Simulation summary

formula, symmetry, system, theory, cell volume per atom [Å3/atom], measured
MoReS3Se, P3m1, -, r2SCAN+D3(BJ), 18.2, -
argutite (GeO2), -, uniaxial [001] strain of -1%, r²SCAN, 9.3, unstrained GeO2 (P42/mnm): volume 9.23 Å³/atom (diffraction)
TiRh2Al3, Pm, -, PET-MAD-S 1.6 (machine-learned potential), 14.6, -
Cu3InPd2, P-62m, -, r²SCAN, 14.3, -
wurtzite InN, P63mc, -, GGA-PBEsol, 15.5, volume 15.39 Å³/atom (diffraction)
Hf4N, Pm-3m, -, WC, 17.8, -
NiRuTiW, Pmmm, -, PET-OMat-S (machine-learned potential), 14.1, -
P4SiTl2Zn, I-42m, -, B3LYP+SOC, 23.8, -
Br4I3Cl, Imm2, -, rVV10, 34.7, -
CsYSSe, R3m, -, BLYP, 33.0, -
MgTe2Zn, Pmc2_1, -, HSE, 31.4, -
GaOTi6, R-3, -, vdW-DF3-opt1, 14.7, -
HfNb2Si2C5, R3m, -, r2SCAN+SOC, 13.0, -
Pb2S3Sn, Immm, +1.5% (010) biaxial strain, GGA-PBEsol, 25.7, -
Mg2O4Si, Cmc2_1, under 5 GPa pressure, GGA-PBEsol, 8.5, "Mg2O4Si (Pnma) at ambient pressure: volume 10.34 Å³/atom (296 K, diffraction)"
HfGeO4, P-421m, -, HISS, 10.7, HfGeO4 (I41/a): volume 10.34 Å³/atom (diffraction)